the Ta-Nb-Ru compound TaNbRu$_{2}$ [P4/mmm] was studied in DFT (PBEsol), where its lattice constant a equals 3.031 Å, its lattice constant c equals 6.770 Å, its density equals 12.71 g/cm³, its mean distance to the nearest neighbour equals 2.698 Å, its shortest distance from Ta to its first shell of neighbours equals 2.663 Å and its longest distance from Ta to its first shell of neighbours equals 2.663 Å.
Within r2SCAN meta-GGA, the strontium scandium tin oxide SrSc$_{2}$SnO$_{6}$ [R32] is found to have a formation energy of -2.94 eV/atom.
In the lab, BaSi2 (Pnma) shows a band gap of 1.24 eV (diffuse reflectance). Within RPBE, EuGe2-type barium disilicide is found to have a calculated band gap of 0.00 eV.
AgCdN [P-6m2] was studied in SevenNet-l3i5 (machine-learned potential), where its elastic constant C44 equals 11.70 GPa.
Within DFT (PBE), Ga2AlN3 [Cm] is found to have a hole mass (harmonic mean over directions) of 0.618 m_e.
Within DFT (PBE), the chromium gallium boride Cr$_{5}$Ga$_{2}$B$_{3}$ [R-3m] is found to have a volume of 11.0 Å³/atom.
Within DFT-LDA, Zr3NbC4 [Pm-3m] is found to have a density of states within about 0.2 eV of the Fermi level of 0.233 states/eV per atom.
the tantalum vanadium selenide TaVSe$_{5}$ [I4mm] was studied in r2SCAN meta-GGA, where its density of states within about 0.2 eV of the Fermi level equals 0.448 states/eV per atom, its spin polarisation near the Fermi level equals 57.56 % and its largest spin moment on one atom equals 1.078 μB.
In the lab, ZnGeP2 (I-42d) shows a smallest direct gap of 2.37 eV (chalcopyrite, 298 K). chalcopyrite ZGP [I-42d] was studied in r2SCAN+D3(BJ), where its calculated smallest direct gap equals 1.607 eV.
Pb2HfTiO6 [R3m] was studied in DFT (PBEsol) (remark: doubtful), where its electron effective mass equals 1.14 m_e.
Within DFT-LDA, the chromium platinum arsenide CrPtAs [P-62m] (keeping the CrNiAs lattice) is found to have a calculated band gap of 0.00 eV.
Within DFT (PBE), a nanosheet of GeSSe is found to have a formation energy of -0.13 eV/atom.
Ga$_{2}$PSb [P3m1] was studied in DFT (PBE), where its lowest optical phonon at the zone centre (negative if imaginary) equals 48.87 cm⁻¹.
Within DFT (PBE), the sodium yttrium zirconium oxide NaYZr$_{2}$O$_{6}$ [Amm2] is found to have an electron effective mass of 0.49 m_e.
SrLuAl4Ge4 [P2/m] (+2.4% biaxial strain in the (001) plane) was studied in DFT (PBE) (remark: doubtful), where its energy relative to the unstrained cell equals 8.921 meV/atom.
Sn$_{2}$SiGeO$_{8}$ [Pm] was studied in DFT (PBE), where its calculated smallest direct gap equals 1.231 eV.